Simulation summary

- ordered Si<sub>0.5</sub>Ge<sub>0.5</sub> (P6<sub>3</sub>mc, #186), -0.5% biaxial strain in the (10-10) plane: PET-MAD-S 1.6 (machine-learned potential) frequency of the lowest Γ-point optical mode (negative values denote imaginary frequencies) 64.63 cm-1
- TaRuN2 (P321): r²SCAN ΔE<sub>f</sub> -0.36 eV per atom
- TaP (I4<sub>1</sub>md, #109), +0.8% biaxial strain in the (001) plane: LDA E<sub>strain</sub> 2.637 meV per atom, mean in-plane stress σ<sub>∥</sub> (positive = tensile) 3.331 GPa
- Co<sub>7</sub>Au (Fm-3m, #225): PBEsol magnetic moment per atom 1.43 μB per atom
- Ca2Ag2Al (Immm): LDA frequency of the lowest Γ-point optical mode (negative values denote imaginary frequencies) 86.97 cm-1
- ordered PbCdS<sub>1.5</sub>Te<sub>0.5</sub> (Pm, #6), +3% uniaxial strain along [010]: r2SCAN+SOC E<sub>strain</sub> 2.806 meV per atom, σ (uniaxial, tension positive) 0.975 GPa
- rhombohedral BiFeO<sub>3</sub> (R3c, #161): DSH magnetic moment per atom 0.00 μB per atom; vs expt.: BiFeO3 (perovskite): saturation moment per atom = 0.01 μB (in a saturating field, 5 K, weak ferromagnetism of canted antiferromagnet, epitaxial film, SQUID magnetometry)
- ordered Mg<sub>3</sub>In<sub>0.5</sub>Al<sub>0.5</sub> (P4/mmm, #123): HSE06 computed bandgap 0.00 eV
- Ag2HgGeTe3S (Cm): MACE-MPA-0 (machine-learned potential) atomic volume 31.0 Å^3/atom
- MgFeF<sub>6</sub> (R-3, #148), +2.4% biaxial strain in the (0001) plane, other dimensions held: PET-OMat-S (machine-learned potential) frequency of the lowest Γ-point optical mode (negative values denote imaginary frequencies) 88.90 cm-1
- Sc<sub>2</sub>RuPd (P4/mmm, #123): PET-OMat-S (machine-learned potential) frequency of the lowest Γ-point optical mode (negative values denote imaginary frequencies) 119.7 cm-1
- InAuSb<sub>2</sub> (Pmm2, #25), on the lattice of InGaSb2: PBEsol average nearest-neighbor distance 2.897 Å, mean bond length between the Au site and its 6 nearest neighbours 2.941 Å
- KSeO<sub>2</sub>F (P2<sub>1</sub>/m, #11), -0.8% uniaxial strain along [100]: HSE06 first-shell Se bond distance (max.) 1.634 Å, ⟨ε<sub>⊥</sub>⟩ 0.219 %
- Sc<sub>3</sub>C<sub>2</sub> (P-3m1, #164), at 10 GPa: r2SCAN+rVV10 mean density of states in a window of roughly ±0.2 eV centred on E<sub>F</sub> 0.267 states/eV per atom
- MoS2 (P42/mnm): PBEsol+DMFT largest long-lived d-shell local moment in the paramagnetic state 0.237 Bohr magnetons, largest unscreened (instantaneous) d-shell local moment 1.796 Bohr magnetons, quasiparticle mass enhancement 1.209
- CuIn<sub>3</sub>P<sub>2</sub>Se<sub>2</sub> (P-4m2, #115): LDA (remark: without LO-TO splitting) top zone-centre optical mode 331 cm-1
- GeS<sub>2</sub> (I-42d, #122), +2.4% uniaxial strain along [110]: MACE-MPA-0 (machine-learned potential) E<sub>strain</sub> 0.954 meV per atom, σ (uniaxial, tension positive) 0.507 GPa
- ordered SnS<sub>0.25</sub>Se<sub>0.75</sub> (R-3m, #166), -2.4% uniaxial strain along [1-100]: PBEsol E<sub>strain</sub> 2.589 meV per atom, σ (uniaxial, tension positive) -1.328 GPa
- Li<sub>2</sub>H<sub>6</sub>SO<sub>3</sub> (Amm2, #38): rVV10 ΔE<sub>f</sub> -1.14 eV per atom
- theta-Al<sub>2</sub>O<sub>3</sub>, at 6 GPa: r²SCAN computed bandgap 5.82 eV; vs expt.: Al2O3 (θ, C2/m) at ambient pressure: band gap = 7.4 eV
- AgGa2Ge (P4/mmm), on the lattice of MgGa2Ge: PBEsol (remark: doubtful) mean Fermi speed 11.21 10⁵ m/s
- Si2CGe (I-42d): PET-OMat-S (machine-learned potential) atomic volume 15.1 Å^3/atom
- PdSn<sub>2</sub> (Fm-3m, #225): HSE06 B<sub>0</sub> 87 GPa
- RbBrF (I4/mmm, #139): PBEsol maximum phonon frequency at Γ (simulation cell) 296.8 cm-1
- YGeNO<sub>2</sub> (Imma, #74): BLYP computed minimum vertical band gap 1.483 eV
- quaternary Heusler MnCoNiSn, -0.5% biaxial strain in the (001) plane: HSE06 (remark: without LO-TO splitting) top zone-centre optical mode 233 cm-1
- ordered Ga<sub>0.25</sub>Al<sub>0.75</sub>P<sub>0.75</sub>As<sub>0.25</sub> (P3m1, #156): SevenNet-l3i5 (machine-learned potential) atomic volume 21.4 Å^3/atom
- CaCo<sub>2</sub>BP (I4mm, #107): r²SCAN mean density of states in a window of roughly ±0.2 eV centred on E<sub>F</sub> 0.329 states/eV per atom, Drude plasma energy ħω_p averaged over directions 3.447 eV, basal-plane Drude plasma energy ħω_p 3.176 eV, intraband plasma frequency ω<sub>p</sub> (E ∥ c) 3.933 eV, direction-averaged ρλ 18.90 10⁻¹⁶ Ω m², product of resistivity and electron mean free path in the ab plane 20.15 10⁻¹⁶ Ω m²
- Al<sub>2</sub>CS (P-4m2, #115): r²SCAN computed bandgap 0.80 eV
- paramontroseite VO<sub>2</sub>, +2.4% biaxial strain in the (010) plane, other dimensions held: HSE12s (remark: doubtful) computed bandgap 1.92 eV; vs expt.: unstrained VO2 (phase not stated): optical gap = 0.6 eV (semiconducting low-temperature phase, approximate, gradual absorption edge, optical absorption)
- 4H-SnS<sub>2</sub>, -3.6% uniaxial strain along [11-20], other dimensions held: HSEsol computed bandgap 1.79 eV; vs expt.: unstrained SnS2 (4-layer polytype, P63mc): band gap = 2.22 eV (optical absorption)
- LiBaSH (P4/nmm): LDA electron effective mass m* 0.40 m_e